DFT results

DFT (r2SCAN) run on Mn6Co5Ga (space group P3m1, trigonal) finished: total magnetic moment per atom = 1.50 μB per atom
HSE06, with r2SCAN's spin-orbit correction run on Rb2Ge2S5 (space group C2/c) finished: calculated band gap Eg in the photovoltaic cell = 3.58 eV
r2SCAN+U run on SnV3O8 (space group P1, triclinic) finished: compression modulus = 207 GPa
AFQMC on cohesion (against r2SCAN) run on Ag2BeGeSe4 (space group I-4, tetragonal) finished: AFQMC correction to the cohesive energy = 0.05 eV atom⁻¹
r2SCAN+U run on NaMoO2 (space group R-3m, rhombohedral) finished: density = 5.35 g/cm3, formation energy ΔEcp relative to the most competing phases = -82 meV per atom
DFT (r2SCAN) run on Co5Ge (space group Cmmm, orthorhombic) finished: total magnetic moment per atom = 1.42 μB per atom
r2SCAN+rVV10 run on P2O3F4 (space group Pcca), (201) surface finished: surface energy = 0.17 J/m²
DFT (r2SCAN) run on chalcopyrite TlCuS2 finished: volume = 22.3 Å^3/atom; vs experiment: volume = 21.87 Å³/atom (diffraction)
r2SCAN+U+rVV10 run on K3CoBr5 (space group Pnma, orthorhombic) finished: volume = 31.7 Å^3/atom
r2SCAN+rVV10 run on GdRhZn4 (space group F-43m, cubic) finished: formation enthalpy = -0.49 eV atom⁻¹
DFT (r2SCAN) run on Zr2Be17 (space group R-3m) finished: density = 3.12 g/cm3, formation energy ΔEcp relative to the most competing phases = -26 meV per atom, cohesive energy of the solid = 4.25 eV atom⁻¹, DOS(EF) = 0.16 per eV per atom; vs experiment: density = 3.08 g/cm³ (given as specific gravity)
DFT (r2SCAN) run on ScFe6Ge4 (space group R-3m, rhombohedral) finished: density = 7.44 g/cm3, cohesive energy of the solid = 4.55 eV atom⁻¹, DOS(EF) = 0.261 per eV per atom
DFT (r2SCAN) run on FeGaSn (space group Fddd, orthorhombic) finished: compression modulus = 71 GPa
r2SCAN+DMFT at 600 K with a fixed double counting run on Magnéli phase tetravanadium heptoxide, double counting: fixed, bands: r2scan, kelvin: 600 finished: magnetic-ion contribution to the states at the poorer edge of the DMFT gap (0 if there is no gap or a wide band sets it) = 0.00 %
r2SCAN+rVV10 run on LiYAsH (space group P4/nmm) finished: volume = 15.3 Å^3/atom
r2SCAN+DMFT at 600 K with U = 8.5 eV, J = 0.93 eV and a fixed double counting, paramagnetic run on Pd3B (space group Pnma, orthorhombic), u: 8.5, j: 0.93, double counting: fixed, bands: r2scan, kelvin: 600 finished: DMFT spectral gap in the paramagnetic state = 0.0 eV, DMFT mass enhancement = 1.05; vs experiment: Pd3B (Pnma): band gap = 0 eV (metallic, no gap)
DFT (r2SCAN) run on Ba4Hf3O10 (space group I4/mmm), (001) surface finished: VBM depth below vacuum = 4.00 eV
DFT (r2SCAN) run on ordered BaHf0.125Ti0.875O3 (space group I4mm, tetragonal), (110) surface plane finished: surface energy = 1.36 J/m²
DFT (r2SCAN) run on scheelite cerium orthoniobate finished: tensile strain at maximum stress = 20 %, c-axis ideal tensile strength σ_ideal = 13.2 GPa
diffusion Monte Carlo on cohesion (with LDA's fixed nodes, against r2SCAN) run on Ba2OTe (space group P4/nmm) finished: DMC correction to the cohesive energy = -0.04 eV atom⁻¹
r2SCAN+rVV10 run on K2Sn2S5 (space group C2/c, monoclinic) finished: formation enthalpy = -0.93 eV atom⁻¹
hybrid DFT (HSE06) run on Ga2AlTe3 (space group C2/m, monoclinic) finished: calculated band-gap energy = 1.91 eV
DFT (r2SCAN) run on InMo3Se3 (space group P63/m, hexagonal) finished: volume = 22.8 Å^3/atom
PBEsol+DMFT at 600 K with a fixed double counting, paramagnetic run on Ca3Ni7B2 (space group R-3m) finished: DMFT spectral gap in the paramagnetic state = 0.0 eV, DMFT mass enhancement = 1.22, Sommerfeld constant per formula unit calculated within DMFT = 6.7 mJ/(mol K²), largest DMFT instantaneous on-site magnetic moment (z component) = 0.98 μB, largest long-lived local moment along one axis in paramagnetic DMFT = 0.06 μB
GW (G₀W₀@HSE06) run on ordered ZnGe0.5Si0.5N2 (space group P21, monoclinic) finished: calculated band-gap energy = 4.74 eV
DFT (r2SCAN) run on lithium indate (space group P4/nmm, tetragonal) finished: formation enthalpy = -1.82 eV atom⁻¹
DFT (r2SCAN) run on Au2ZnGa2 (space group P-3m1, trigonal) finished: total magnetic moment per atom = 0.00 μB per atom
r2SCAN+U run on delafossite copper(I) gallium oxide (space group R-3m, rhombohedral) finished: volume = 10.9 Å^3/atom; vs experiment: volume = 11.32 Å³/atom (diffraction)
DFT (r2SCAN) run on Zr2Mo2C3 (space group R-3m, rhombohedral) finished: calculated band-gap energy = 0.00 eV
DFT (r2SCAN) run on Ag2Au2In (space group C2/c, monoclinic) finished: formation enthalpy = -0.13 eV atom⁻¹
hybrid DFT (HSE06) run on GaSiO3 (space group I41/a, tetragonal) finished: calculated band-gap energy = 4.37 eV
DFT (r2SCAN) run on K2HgSnTe4 (space group I-42m, tetragonal), (100) surface plane finished: surface energy = 0.20 J/m²